DFT results

formula & symmetry & system & method & result & experiment \\
\hline
GaAlN$_{2}$ & Pmn2$_{1}$ & P = 4 GPa & PBEsol & lowest ω$_{opt}$(Γ) (< 0 if imaginary) 155.7 cm-1; ε$_{∞}$ (isotropic average) 5.068; zero-frequency electronic refractive index (directional average) 2.251 & Al0.5Ga0.5N (alloy, P63mc): electronic permittivity 4.4 (film, in the basal plane, infrared ellipsometry) \\
Ni$_{8}$GeSi$_{3}$ & Imm2 & P = 8 GPa & PBEsol & unit cell dimension a 3.857 Å; unit cell dimension b 9.745 Å; unit-cell parameter c 6.686 Å; mass per unit volume 8.280 g/cc; average nearest-neighbor distance ⟨d$_{NN}$⟩ 2.286 Å; shortest Ni nearest-neighbour distance 2.199 Å & - \\
InSc$_{3}$O$_{6}$ & Pm & P = 4 GPa & PET-OMAD-S+D3(BJ) (machine-learned potential) & average volume per atom 11.9 Å3/atom & - \\
GaAlAs$_{2}$ & P3m1 & P3m1-ordered, unlike-pair fraction 17% & PBE & average volume per atom 23.8 Å3/atom & - \\